1. CBrN (I4mm, no. 107): PET-MAD-S 1.6+D3(BJ) (machine-learned potential) formation enthalpy 0.39 eV atom⁻¹; vs expt.: CBrN (Pmmn): formation enthalpy 33.58 kcal/mol, or 0.4854 eV/atom (298 K)
2. MgSbAlTe4 (I-4, no. 82): PBEsol formation enthalpy -0.29 eV atom⁻¹
3. V4TaC5 (I4/m, no. 87): PET-OMat-S (machine-learned potential) (remark: without LO-TO splitting) top zone-centre optical mode 727 cm^-1
4. PtCoPb2O6 (R-3, no. 148): PET-OMat-S (machine-learned potential) (remark: without LO-TO splitting) top zone-centre optical mode 585 cm^-1
5. Zr5Si4 (R-3m, no. 166), under biaxial strain of +1.5% in the (0001) plane: PET-OMAD-S (machine-learned potential) strain energy per atom 2.770 meV/atom, average of the two in-plane principal stresses (tension taken as positive) 1.318 GPa
6. TmCsTe2 (R-3m, no. 166), in the unit cell of TmTlTe2: PBEsol (remark: doubtful) density of states within about 0.2 eV of the Fermi energy 2.351 states/eV per atom
7. CrRh4NiGa2 (P4/mmm, no. 123): r²SCAN density of states within about 0.2 eV of the Fermi energy 0.894 states/eV per atom, DOS spin polarization near EF -9.50 %, maximum local spin moment 2.892 μ_B
8. Nb2Cr3Ru (R-3m, no. 166): HSE06 calculated band gap 0.00 eV
9. LaNi4Al3 (R-3m, no. 166): r²SCAN formation enthalpy -0.57 eV atom⁻¹
10. Cd2Zn2SeTe3 (Pmm2, no. 25): r²SCAN effective mass of electrons 0.10 m_0
11. CaNbS3 (Pm-3m, no. 221), in the unit cell of SrNbS3: PBEsol density of states within about 0.2 eV of the Fermi energy 0.285 states/eV per atom
12. Co2NiIr2Al5 (P-1, no. 2), P-1-ordered: MACE-MPA-0 (machine-learned potential) B0 203 GPa
13. Ti3Sn (Cmcm), at 4 GPa: PBEsol density of states within about 0.2 eV of the Fermi energy 0.913 states/eV per atom
14. InSbTe2 (C2/m, no. 12): WC calculated min. direct gap 0.368 eV
15. Ge2Pb7C3 (Cm, no. 8): r²SCAN density of states within about 0.4 eV of the Fermi energy 0.337 states/eV per atom
16. carbon diselenide (CSe2) (R-3c, no. 167), 1 GPa: rVV10 calculated band gap 1.57 eV
17. SrAg6Sn2 (P4/mmm, no. 123): WC calculated band gap 0.00 eV
18. Ta2CrFe (Pm-3m): PBEsol+DMFT long-time d-shell moment in the paramagnet (maximum over sites) 0.421 μ_B, largest unscreened (instantaneous) d-shell local moment 1.843 μ_B, mass enhancement factor 1.380
19. Lu2ScNbO7 (Cm, no. 8): MACE-MPA-0 (machine-learned potential) formation enthalpy -3.47 eV atom⁻¹
20. Ca6SiGeO2 (P4/mmm, no. 123): PBEsol a 4.664 angstrom, c 9.327 angstrom, ρ 3.055 g/cm^3, mean NN distance 2.524 angstrom
21. nickel disulfide (NiS2) (P6_3mc, no. 186), -1.2% uniaxial strain parallel to [11-20]: optB86b-vdW calculated band gap 0.00 eV; vs expt.: unstrained NiS2 (pyrite, Pa-3): band gap 0.3 eV
22. rutile VO2 (P42/mnm): SevenNet-l3i5 (machine-learned potential) (remark: doubtful: it relaxed to a cell whose proportions differ from the given one's by over 8%) volume per atom 10.3 Å³ per atom; vs expt.: volume 9.77 Å³/atom (diffraction)
23. Li2Ba2PBi (P-6m2): mBJ effective mass of electrons 0.45 m_0
24. MgScAlTe4 (I-4): PBEsol effective mass of electrons 0.50 m_0
25. TaPt3 (Fm-3m, no. 225), in the unit cell of TaCu3: MS-PBEl density of states within about 0.2 eV of the Fermi energy 0.610 states/eV per atom, mean Fermi velocity ⟨vF⟩ 5.219 10⁵ m/s
26. NbMo2Ge2Si4 (Fmm2, no. 42): PET-OMAD-S (machine-learned potential) (remark: without LO-TO splitting) top zone-centre optical mode 359 cm^-1
27. CuSnCl3 (Pm, no. 6): PBEsol effective mass of electrons 0.60 m_0
28. Pb5ZnS3Te3 (P3m1, no. 156): GW (G0W0@r²SCAN) calculated band gap 0.97 eV
29. ZrV3Co4Ge4 (Pm), on the lattice of V3WCo4Ge4: AM05 density of states within about 0.4 eV of the Fermi energy 0.841 states/eV per atom
30. Fe2Pt7 (Fmmm): PET-OMat-S (machine-learned potential) B0 194 GPa
31. Co5Ru2 (C2/m, no. 12): SevenNet-0 (machine-learned potential) B0 217 GPa
32. HfV3O8 (C2/m, no. 12): r²SCAN ρ 6.093 g/cm^3, mean NN distance 1.930 angstrom, a 9.108 angstrom, unit-cell parameter b 6.000 angstrom, c 4.582 angstrom, β angle of the conventional unit cell 90.70 deg